First-principles data

| crystal | symmetry | method | remark | calculated energy band gap [eV] | experimental value |
|---|---|---|---|---|---|
| MoY2O6 | P2/c | DD-RSH-CAM with spin-orbit coupling | - | 4.87 | - |
| BeCu2GeTe4 | I-4 | HSE06+D3 | - | 0.86 | - |
| TmVO4 | I41/amd | DD-r²SCANH | 4f levels left out | 5.51 | band gap 3.7 eV (optical measurement) |
| Ti2SiAs3 | P-4m2 | r²SCAN | - | 0.00 | - |
| InBiO3 | Pna2_1 | HSE | - | 4.18 | - |
| InAsO3 | R3m | HSE | - | 4.29 | - |
| Hg2P3Cl | C2/c | HSE | - | 1.74 | - |
| V2InO5 | Cmcm | HSE | - | 0.00 | - |